Calculated properties

Q: What does r²SCAN+rVV10 give for Rb6SnI8 in R-3, No. 148?
A: The rigidity modulus is 5 GPa and the Young's modulus is 13 GPa.

Q: What does HSE06 hybrid DFT give for BeSiF6 in R-3, No. 148?
A: The theoretical minimum direct band gap is 11.11 eV.

Task: estimate the r²SCAN+D4 result for Li4Cu2Te3 in P-3m1, No. 164.
Answer: atomic volume 21 Å3/atom

Task: estimate the r2SCAN meta-GGA result for Gd2CdO4 in Fd-3m, No. 227.
Answer: E_f -2.9 eV/atom

Q: What does r2SCAN meta-GGA give for Cs2HfWB2O9 in P212121?
A: The atomic volume is 18 Å3/atom.

Task: estimate the r2SCAN meta-GGA result for Y4Be4Al3Si in P-6m2, No. 187.
Answer: rigidity modulus 59 GPa and Young's modulus 143 GPa

Q: What does r2SCAN meta-GGA give for Li3Pd in Fm-3m, No. 225?
A: The atomic volume is 14 Å3/atom.
Measurements on Li3Pd (Fm-3m) find a volume of 14.80 Å³/atom (diffraction).

Q: What does G₀W₀@r²SCAN give for In2TiS5 in P-1, No. 2?
A: The G0W0 onset of fast hole-initiated impact ionisation is 3.0 eV, the electron lifetime τ(Ec + 15 eV) from G_0W_0 is 0.54 fs and the theoretical G0W0 band gap used for the impact ionization rates is 1.62 eV.